Simulation summary

MgCd2SSe2 [Imm2], Sb substituting for Se, substitution level 1/10 by HSE06 → unit-cell edge length a 4.179 angstrom, b-axis lattice constant 12.85 angstrom, cell length c 6.076 angstrom, average distance from the dopant site to its 4 nearest neighbors 2.786 angstrom, relative change in mean atomic volume 1.493 %
Y4SiSeS2 [P2/m] by r2SCAN → unit-cell edge length a 6.924 angstrom, b-axis lattice constant 4.015 angstrom, cell length c 7.003 angstrom, β (conventional cell) 109.4 degrees
RbCuO2 [C2/c], Ba substituting for Rb, 1 in 8 by r2SCAN → unit-cell edge length a 4.811 angstrom, b-axis lattice constant 11.74 angstrom, cell length c 5.437 angstrom, average distance from the dopant site to its 6 nearest neighbors 2.712 angstrom, relative change in mean atomic volume -1.161 %
alpha-NaHg by PBEsol → unit-cell edge length a 7.152 angstrom, b-axis lattice constant 10.72 angstrom, cell length c 5.141 angstrom, density 7.533 g cm⁻³, average nearest-neighbor distance 3.059 angstrom, closest atom–atom distance 2.995 angstrom [measured: a = 7.19, b = 10.79, c = 5.21 Å (diffraction, on the paper's own axes)]